Simulation summary

RaCd2Sb2 in P-3m1, on the lattice of RaCd2As2 by PET-MAD-S 1.6 (machine-learned potential) (remark: without LO-TO splitting) -> ω_max(Γ) 174 cm⁻¹
MgAl2O4 in Cmcm, +1.5% uniaxial strain along [100] by r2SCAN (remark: without LO-TO splitting) -> ω_max(Γ) 807 cm⁻¹; vs experiment: unstrained MgAl2O4 (cubic spinel, Fd-3m): highest zone-centre phonon = 782 cm⁻¹ (single crystal, Raman spectroscopy)
In2TeS4 in C2/m, -1.5% biaxial strain parallel to (001) by MACE-MPA-0+D3(BJ) (machine-learned potential) (remark: without LO-TO splitting) -> ω_max(Γ) 340 cm⁻¹
strontium hexafluorosilicate (SrSiF6) in R-3 by PBEsol (remark: without LO-TO splitting) -> ω_max(Γ) 696 cm⁻¹
Co4Al3Ge in P4/mmm, under biaxial strain of -3% in the (001) plane, other dimensions fixed by MACE-MPA-0 (machine-learned potential) (remark: without LO-TO splitting) -> ω_max(Γ) 428 cm⁻¹
Hf2SnS3Se3 in P3m1 by r2SCAN+D3(BJ) (remark: without LO-TO splitting) -> ω_max(Γ) 350 cm⁻¹
Pb5C4Ge in I-4m2 by r2SCAN (remark: without LO-TO splitting) -> ω_max(Γ) 510 cm⁻¹
ScAgO2 in P63/mmc, at 16 gigapascals by r2SCAN (remark: without LO-TO splitting) -> ω_max(Γ) 757 cm⁻¹